crystal, space group, case, theory, calculated Eg [eV], expt.
Ni2Co3Pd, "P-6m2, no. 187", -, HSE06, 0.00, -
MnCo2Ge, Fm-3m, -4.5% biaxial strain in the (001) plane, r2SCAN+SOC, 0.00, "unstrained MnCo2Ge (L21 Heusler, Fm-3m): band gap = 0 eV (metallic, no gap)"
Si2Te, "Cmcm, no. 63", under 2 GPa, HSE06, 0.00, -
InAl3BN5, "R3m, no. 160", -, HSE06, 2.42, -
Li3TaTe4, P-43m, -, HSE06, 2.52, -
cadmium germanium nitride, "I-42d, no. 122", -, revM11, 7.56, -
ScAgSe2, R3m, -, PBEsol, 0.66, -
YZnGa5, "P4/mmm, no. 123", -, BEEF-vdW, 0.00, -
MoVRuC, "P-3m1, no. 164", -, PBEsol, 0.00, -
Zr3VN4, Pmm2, on the lattice of Zr3TiN4, HSE06, 0.00, -
In2Ga5P3Sb4, "R3m, no. 160", -, LDA, 0.00, -
CsLaTe2, "R3m, no. 160", "uniaxially strained by +2.4% along [11-20], zero transverse strain", PBEsol+D3(BJ), 1.57, -
rhombohedral KNbO3, R3m, +1.6% biaxial strain in the (11-20) plane, HSE06, 3.69, -
ordered SrAs0.25P2.75, "P1, no. 1", constrained to the Ba4AsP11 lattice, DSH, 2.10, -
LaMn2O6, "P-31m, no. 162", -, HSE06, 0.00, -
Ta2VPd9, P-3m1, -, PBEsol, 0.00, -